Simulation summary

Q: What does DFT (PBE) give for Hf4CN3 (space group Pm-3m)?
A: The ρ_calc is 13.37 g/cm3, the nearest-neighbor distance averaged over all atoms is 2.285 Å, the cell length a is 4.569 Å, the avg. distance from C to its 6 NNs is 2.285 Å and the avg. distance from N to its 6 NNs is 2.285 Å.

Q: What does PBE+rVV10L give for Ga substituting for Si (site 1 of 2) in NbTi3Si2Ge2 (space group Pm) (1 in 8)?
A: The mean density of states in a window of roughly ±0.4 eV centred on EF is 0.614 states/eV per atom.

Task: estimate the SevenNet-l3i5 (machine-learned potential) result for intermetallic RuCuAl4 (space group P21/m).
Answer: atomic volume 16.0 Å³/atom

Task: estimate the DFT (PBEsol) result for the (100) surface of LaScSb (space group I4/mmm) (6.7 Å film).
Answer: mean density of states in a window of roughly ±0.2 eV centred on EF 1.512 states/eV per atom

Task: estimate the DFT (PBEsol) result for a (0001) slab of iron oxide (Fe2O3) (space group R-3c) (8.8 Å thick).
Answer: net spin moment 0.80 μB/atom

Q: What does HSE06 hybrid DFT give for substitutional phosphorus (site 1 of 2) in graphite (C) (space group P63/mmc) (sublattice concentration 1/36) (remark: doubtful)?
A: The net magnetic moment of the simulation cell (spin only) is 0.250 μ_B and the largest atomic spin magnetic moment is 0.053 μ_B.

Q: What does PET-OMAD-S (machine-learned potential) give for a (11-20) slab of Cd2SSe (space group R-3m) (4.0 Å thick)?
A: The specific surface energy is 0.44 J/m^2.

Task: estimate the HSE06 hybrid DFT result for barium titanium oxide (BaTiO3) (space group Cmm2) (+2.4% biaxial strain in the (110) plane).
Answer: computed largest Eg near the Fermi energy 3.239 eV and computed energy gap between occupied and unoccupied states 3.239 eV
In experiments on unstrained BaTiO3 (P4mm), the band gap is 3.4 eV.

Task: estimate the PET-OMat-S (machine-learned potential) result for In2PAs (space group I-42d) (remark: without LO-TO splitting).
Answer: ω_max(Γ) 300 cm-1

Q: What does DFT (PBE) give for Fe8CN (space group Fm-3m)?
A: The ΔEf is 0.04 eV atom⁻¹.

Q: What does AM05 give for the (11-20) surface of InGaAl2N4 (space group P3m1) (4.9 Å film)?
A: The E_vac − E_CBM is 4.11 eV.

Q: What does PET-MAD-S 1.6 (machine-learned potential) give for a neutral germanium monovacancy in Si4Ge3C (space group P-43m) (32-atom supercell, elemental reference states)?
A: The defect formation energy is 2.47 eV.

Q: What does PET-OMat-S (machine-learned potential) give for Pb4FeRuTa2O12 (space group I4/mmm)?
A: The atomic volume is 13.2 Å³/atom.

Q: What does PBE+D3(BJ) give for a phosphorus substitutional on sulfur (site 5 of 7) in W3TaS7Se (space group P3m1) (P doping level: 4.76%)?
A: The mean density of states in a window of roughly ±0.4 eV centred on EF is 0.206 states/eV per atom.

Q: What does DFT (PBEsol) give for ilmenite-type LiTaO3?
A: The ΔEf is -2.73 eV atom⁻¹.
As measured, LiTaO3 (rhombohedral, R3c) has a formation enthalpy of -1416 kJ/mol (powder, 298 K, oxide melt solution calorimetry with thermochemical cycle).

Task: estimate the DFT (PBEsol) result for a silicon substitutional on phosphorus (next to 3 Ga and 1 In) in In2Ga2P3As (space group R3m) (sublattice concentration 1/12).
Answer: computed largest Eg near the Fermi energy 0.302 eV and computed energy gap between occupied and unoccupied states 0.000 eV

Q: What does HSE06@PBE give for Li4Cl3F (space group Pm-3m)?
A: The computed band gap is 7.33 eV.

Q: What does DFT (PBE) give for a neutral tin monovacancy in PbSnSTe (space group R3m) (28-atom supercell, elemental reference states)?
A: The defect formation energy is 1.37 eV.

Task: estimate the DFT (PBEsol) result for a (10-10)-cut slab of Zn (thickness t ≈ 11 Å).
Answer: cell length a 2.586 Å, b-axis length 4.909 Å, nearest-neighbor distance averaged over all atoms 2.586 Å and distance between the outermost atomic planes 9.331 Å

Q: What does PBE+D3 give for a neutral P vacancy in Al3PAs2 (space group Imm2) (30-atom cell)?
A: The net magnetic moment of the simulation cell (spin only) is 0.999 μ_B and the largest atomic spin magnetic moment is 0.071 μ_B.

Q: What does DFT (PBEsol) give for a (1 1 0) slab of Pb4TeSSe2 (space group P4mm) (15.4 Å thick)?
A: The ionization energy is 4.38 eV.

Q: What does MACE-MPA-0+D3(BJ) (machine-learned potential) give for a tellurium substitutional on arsenic in K2Be2AsP (space group P-6m2) (sublattice concentration 1/4)?
A: The substitutional energy is 0.20 eV.

Q: What does r²SCAN+rVV10 give for Heusler TiRu2Al (remark: doubtful)?
A: The mean density of states in a window of roughly ±0.4 eV centred on EF is 0.714 states/eV per atom.

Q: What does BLYP give for a (0 0 1) slab of θ-Al2O3 (11.0 Å thick)?
A: The E_vac − E_CBM is 3.59 eV.
Measurements on Al2O3 (phase not stated) find an electron affinity of 1.92 eV.